ordered InSe<sub>0.5</sub>S<sub>0.5</sub>, 2D sheet, +1.5% biaxial strain in its plane; PBE; orientationally averaged effective hole mass (harmonic average): 3.750 m_0; energy relative to the unstrained structure: 3.312 meV/atom; average in-plane stress σ<sub>2D</sub> (+ tensile, − compressive): 0.956 N/m
Cu2InScO4 (space group P-3m1); WC; incompressibility: 139 GPa
bct Sn (space group I4/mmm, no. 139); MACE-MPA-0 (machine-learned potential); average volume per atom: 27.4 Å³ per atom [experiment: volume = 29.51 Å³/atom (diffraction)]
W2S3Te (space group Imm2), +1.6% biaxial strain in the (010) plane, other dimensions held; PBE+D3(BJ); mean nearest-neighbour distance: 2.468 Å; shortest S–neighbor distance in the first coordination shell: 2.401 Å; longest S–neighbour distance in the first coordination sphere: 2.438 Å